- ZnMgSSe [Pm, no. 6]: HSE12 calculated widest gap near the Fermi level 3.395 eV, calculated gap between filled and empty levels 3.395 eV
- Al3In3P5Sb [Cm, no. 8], neutral Sb_In defect (site 1 of 3), 36-atom simulation cell: HSE06 calculated widest gap near the Fermi level 1.046 eV, calculated gap between filled and empty levels 1.046 eV
- Nb3TaN4 [Amm2, no. 38], Bi_Nb defect (site 2 of 3), substituted fraction x = 1/9: r²SCAN50 (remark: doubtful: the k-mesh, or the interpolation on it, may be too coarse) calculated widest gap near the Fermi level 1.396 eV, calculated gap between filled and empty levels 1.396 eV
- Al2InBP4 [C2, no. 5]: PBE0 calculated widest gap near the Fermi level 1.897 eV, calculated gap between filled and empty levels 1.897 eV
- LuH2O2Cl [P21/m, no. 11], neutral v_Lu defect, 24-atom simulation cell: PBEsol calculated widest gap near the Fermi level 4.154 eV, calculated gap between filled and empty levels 0.249 eV
- SrMoO4 [P21/c]: HISS calculated widest gap near the Fermi level 6.783 eV, calculated gap between filled and empty levels 6.783 eV
- VBr2 [P-3m1, no. 164], neutral Br_i defect, 27-atom simulation cell: r²SCAN+D3(BJ) (remark: not the ground state) calculated widest gap near the Fermi level 1.221 eV, calculated gap between filled and empty levels 0.518 eV
- PtSnZrS6 [Cm, no. 8], neutral v_Zr defect, 36-atom simulation cell: rVV10 calculated widest gap near the Fermi level 0.711 eV, calculated gap between filled and empty levels 0.129 eV
- petedunnite (CaZnSi2O6) [C2/c], Ge substituting for Si, 1 in 8: rev-vdW-DF2 calculated widest gap near the Fermi level 3.932 eV, calculated gap between filled and empty levels 3.932 eV
- AlGaS3 [R32, no. 155]: HSE06 calculated widest gap near the Fermi level 2.330 eV, calculated gap between filled and empty levels 2.330 eV
- AlFeBi2O6 [R-3, no. 148], neutral Al_Fe defect, 40-atom simulation cell: PBE0 (remark: not the ground state) calculated widest gap near the Fermi level 3.704 eV, calculated gap between filled and empty levels 3.704 eV, net spin moment of the cell 15 μB, largest spin moment on one atom 4.177 μB
- stannite SnZnCu2Se4, Ir_Sn defect, substituted fraction x = 1/4: HSE06 calculated widest gap near the Fermi level 0.518 eV, calculated gap between filled and empty levels 0.000 eV; vs experiment: undoped SnZnCu2Se4 (tetragonal (kesterite or stannite), I-4): band gap 0.95 eV (300 K, spectroscopic ellipsometry)
- Tl2NaKBr4 [P2/m, no. 10]: LDA calculated widest gap near the Fermi level 2.728 eV, calculated gap between filled and empty levels 2.728 eV
- CsCl2 [P-1, no. 2], neutral v_Cl defect (1-fold site), 30-atom simulation cell: HSE06 (remark: doubtful) calculated widest gap near the Fermi level 2.490 eV
- V2AgScO7 [C2, no. 5], Mo_V defect, substituted fraction x = 1/6: PBEsol calculated widest gap near the Fermi level 1.554 eV, calculated gap between filled and empty levels 0.000 eV
- β-KP2BiSe6, Sn_Bi defect, substituted fraction x = 1/4: BEEF-vdW calculated widest gap near the Fermi level 1.646 eV, calculated gap between filled and empty levels 0.160 eV
- GeRhTe3, neutral v_Rh defect in a sheet, 30-atom simulation cell: EV93 (remark: doubtful: a missing or small moment may come from starting with too little spin, or none) calculated widest gap near the Fermi level 0.448 eV, calculated gap between filled and empty levels 0.000 eV
- Mg2SiO4 [P-3m1, no. 164], Ni_Si defect, substituted fraction x = 1/6: LDA+U calculated widest gap near the Fermi level 2.521 eV, calculated gap between filled and empty levels 0.000 eV; vs experiment: undoped Mg2SiO4 (forsterite, Pnma): band gap 8.7 eV (300 K, normal-incidence specular reflectance)
- AlGa2InS6 [C2/c, no. 15], neutral v_S defect (next to 1 Al, 1 Ga and 1 In), 40-atom simulation cell: DD-r²SCANH calculated widest gap near the Fermi level 2.295 eV, calculated gap between filled and empty levels 2.295 eV
- SnLi2GeS4 [Cm, no. 8], Si_Ge defect, substituted fraction x = 1/4: CAM-B3LYP calculated widest gap near the Fermi level 5.378 eV, calculated gap between filled and empty levels 5.378 eV
- Ga4Al4N7P [Cm]: HSE12 calculated widest gap near the Fermi level 1.260 eV, calculated gap between filled and empty levels 1.260 eV
- Al2ZnGeN4 [I-42m, no. 121], Ag_Zn defect, substituted fraction x = 1/5: HSE06 calculated widest gap near the Fermi level 2.498 eV, calculated gap between filled and empty levels 0.770 eV, net spin moment of the cell 1 μB, largest spin moment on one atom 0.286 μB
- Si6Ge5Sn [P-4m2, no. 115], neutral Sn_Ge defect (site 1 of 3), 24-atom simulation cell: r²SCAN+rVV10 calculated widest gap near the Fermi level 0.287 eV, calculated gap between filled and empty levels 0.287 eV
- Al3In2N5 [I-4m2, no. 119], P_N defect (site 3 of 3), substituted fraction x = 1/25: r²SCAN calculated widest gap near the Fermi level 1.512 eV, calculated gap between filled and empty levels 1.512 eV